First-principles data

- rutile germanium dioxide (#136), under uniaxial strain of +2% in the [110] direction: DFT (PBEsol) theoretical band gap 1.46 eV [lab value: unstrained GeO2 (rutile, P42/mnm): band gap 4.68 eV]
- cubic TaPt3 (#221), cell parameters taken from TaRu3: DFT (r2SCAN) electronic density of states near the Fermi level (within about 0.2 eV) 1.117 states/eV per atom, average v_F 2.882 10⁵ m/s, free-carrier plasma energy averaged over all directions 4.737 eV, direction-averaged ρλ 7.487 10⁻¹⁶ Ω m²
- tetragonal Mg3Sc4Al (#123): DFT (PBEsol) E_f -0.15 eV per atom
- ZrNb5 (C2/m): DFT (r2SCAN) average Zr-site bond length (14 nearest neighbors) 3.091 Å
- tetragonal Sn3Ge5 (#121): DFT (PBEsol) E_f 0.13 eV per atom
- monoclinic Ca4MgCdPd4 (#12): r2SCAN+D3(BJ) electronic density of states near the Fermi level (within about 0.4 eV) 0.408 states/eV per atom, mixing enthalpy with respect to Immm Ca2MgPd2 and Immm Ca2CdPd2 0.270 meV/atom
- hexagonal KInO2 (#194): DFT (PBEsol) theoretical minimum direct energy gap 2.325 eV
- WPd2 (Immm), +1% biaxial strain in the (001) plane: PET-MAD-S 1.6 (machine-learned potential) (remark: without LO-TO splitting) maximum zone-center phonon frequency (no LO-TO splitting) 226 1/cm
- trigonal Hg3Sb2AsP3 (#157): r2SCAN+D3(BJ) maximum zone-centre vibrational frequency of the computational cell 386.4 1/cm, mixing enthalpy with respect to P3m1 HgAsP and P3m1 HgSbP 3.588 meV/atom
- monoclinic Mg2ZrTiO6 (#12): DFT (PBEsol) cell volume per atom 10.9 A^3/atom
- monoclinic Ag2MgGeSeTe3 (#8): PET-MAD-S 1.6 (machine-learned potential) (remark: without LO-TO splitting) maximum zone-center phonon frequency (no LO-TO splitting) 264 1/cm
- tetragonal HfZrO4 (HZO) (#119): DFT (PBEsol) cell volume per atom 14.0 A^3/atom
- monoclinic AgHgPTe4 (#7): SevenNet-l3i5+D3(BJ) (machine-learned potential) lowest q = 0 optical phonon frequency ν_opt (minus sign if imaginary) 17.14 1/cm
- monoclinic Cs2AuScH6 (#8): DFT (r2SCAN) (remark: doubtful) electron effective mass m* 1.40 m_0
- fluorite-type lutetium dihydride, +3% shear deformation between [001] and [110]: DFT (r2SCAN) (remark: without LO-TO splitting) maximum zone-center phonon frequency (no LO-TO splitting) 1231 1/cm [lab value: unstrained LuH2 (Fm-3m): highest zone-centre phonon 1200 cm⁻¹ (powder, Raman spectroscopy)]
- hexagonal PdIn (#194): LDA (VWN) (remark: doubtful) average v_F 8.522 10⁵ m/s